Calculated properties

With MS0, we obtain for dreyerite (BVO) a volume per atom of 14.5 Å3/atom. In the lab, it shows a volume of 14.63 Å³/atom (diffraction).
With SCAN+rVV10, we obtain for SnY4S7 (space group P-3m1, trigonal) a volume per atom of 25.4 Å3/atom.
Calculations on Heusler ScPt2Al with PBEsol yield a volume per atom of 15.8 Å3/atom.
With r2SCAN+D3(BJ), we obtain for zirconium trisulfide (space group P21/m, monoclinic) a volume per atom of 20.8 Å3/atom.
With r2SCAN, we obtain for K2AuCuSe2 (space group C2/m) (-0.75% biaxial strain in the (010) plane) a volume per atom of 30.9 Å3/atom.
With r2SCAN, we obtain for Zr2TiWSi4 (space group Pm, monoclinic) ((001) in-plane biaxial strain of +1.5%) a volume per atom of 16.2 Å3/atom.
With LDA, we obtain for Rb2SnH5F (space group I4mm, tetragonal) a volume per atom of 15.5 Å3/atom.
With PBEsol, we obtain for Nb2GaC MAX phase (space group P63/mmc) a volume per atom of 14.2 Å3/atom.